DFT results

With DFT-PBE, we obtain for ZrSnO4 (space group No. 141) a volume per atom of 13.5 Å3/atom.
With DFT-PBE, we obtain for ReMo3Sb2S4 (space group No. 6) a volume per atom of 19.3 Å3/atom.
With DFT-PBE, we obtain for HfWVC3 (space group No. 156) a volume per atom of 10.6 Å3/atom.
Calculations on rock-salt magnesium sulfide (space group No. 225) with RPBE+D3 yield a volume per atom of 17.5 Å3/atom. Measurements on it find a volume of 17.61 Å³/atom (diffraction).
Calculations on cubic aluminum arsenide with DFT-PBEsol yield a volume per atom of 22.9 Å3/atom. When it is measured, the volume is 22.67 Å³/atom (diffraction).
With PET-OMAD-S (machine-learned potential), we obtain for TiPd2PtSi3Ge (space group No. 6) a volume per atom of 15.1 Å3/atom.
Calculations on cubic cadmium telluride with CHGNet 0.3.0+D3(BJ) (machine-learned potential) yield a volume per atom of 34.7 Å3/atom. When CdTe (F-43m) is measured, the volume is 34.01 Å³/atom (diffraction).
Calculations on CuAuIn2 (space group Cmmm) with DFT-PBE yield a volume per atom of 21.6 Å3/atom.
Calculations on Al6P2NAs3 (space group No. 157) with DFT-PBE yield a volume per atom of 19.9 Å3/atom.
With DFT-PBEsol, we obtain for Mg5S3Te2 (space group I-4m2) a volume per atom of 26.8 Å3/atom.
With PET-MAD-S 1.6 (machine-learned potential), we obtain for FeB-type zirconium monosilicide a volume per atom of 17.7 Å3/atom. In experiments on it, the volume is 17.41 Å³/atom (diffraction).
Calculations on Zr6GaTe2 (space group P-62m) with DFT (r2SCAN) yield a volume per atom of 21.9 Å3/atom.
With DFT-PBEsol, we obtain for WC-type vanadium nitride (space group No. 187) a volume per atom of 8.4 Å3/atom. When VN (Fm-3m) is measured, the volume is 8.77 Å³/atom (diffraction).
With DFT-PBEsol, we obtain for face-centered cubic palladium a volume per atom of 14.6 Å3/atom. Experiment gives it a volume of 14.75 Å³/atom (diffraction).
Calculations on α-cesium chloride with PET-OMAD-S (machine-learned potential) yield a volume per atom of 33.5 Å3/atom. In the lab, CsCl (Pm-3m) shows a volume of 35.04 Å³/atom (diffraction).
With SevenNet-0 (machine-learned potential), we obtain for Y2InGaAl2N6 (space group No. 1) a volume per atom of 13.9 Å3/atom.
With DFT (r2SCAN), we obtain for GeSn7 (space group P-43m) a volume per atom of 33.7 Å3/atom.
Calculations on Sb2S3 (space group C2/m) with rev-vdW-DF2 yield a volume per atom of 24.7 Å3/atom. When Sb2S3 (Pnma) is measured, the volume is 24.38 Å³/atom (293 K, diffraction).
With DFT (LDA), we obtain for Sr2TiSnO6 (space group No. 87) a volume per atom of 12.2 Å3/atom.
Calculations on TaNbAl6 (space group C2/m) with DFT (r2SCAN) yield a volume per atom of 15.7 Å3/atom.
Calculations on ordered Hf0.25Zr0.75O2 (space group No. 1) with MACE-MPA-0+D3(BJ) (machine-learned potential) yield a volume per atom of 11.5 Å3/atom.
Calculations on Pd4Te7Se (space group R3) with MACE-MPA-0 (machine-learned potential) yield a volume per atom of 24.5 Å3/atom.
With DFT-PBEsol, we obtain for sodium niobate (NaNbO3) (space group No. 161) a volume per atom of 11.9 Å3/atom. In the lab, NaNbO3 (R3c) shows a volume of 11.93 Å³/atom (84 K, diffraction).
Calculations on NiCu2Al (space group No. 166) with EAM (force field) yield a volume per atom of 12.8 Å3/atom.
Calculations on Si4GeC3 (space group P3m1) with DFT (r2SCAN) yield a volume per atom of 13.4 Å3/atom.
With PET-OMAD-S (machine-learned potential), we obtain for LuB6 (space group Pm-3m) a volume per atom of 9.6 Å3/atom.
Calculations on boron phosphide (BP) (space group No. 194) with vdW-DF-C09 yield a volume per atom of 15.8 Å3/atom. In the lab, BP (F-43m) shows a volume of 11.77 Å³/atom (diffraction).
With WC, we obtain for ordered Al0.5Ga0.5P (space group No. 8) a volume per atom of 20.6 Å3/atom.
With DFT-PBEsol, we obtain for SnGe (space group F-43m) a volume per atom of 28.5 Å3/atom.
With DFT-PBEsol, we obtain for Sc2GeSiO7 (space group No. 8) a volume per atom of 11.9 Å3/atom.
With DFT-PBEsol, we obtain for pyrite-type nickel disulfide a volume per atom of 14.0 Å3/atom. In experiments on it, the volume is 15.24 Å³/atom (135 K, diffraction).
Calculations on lutetium nickel borocarbide (LuNi2B2C) (space group No. 139) with PET-OMat-S (machine-learned potential) yield a volume per atom of 10.5 Å3/atom.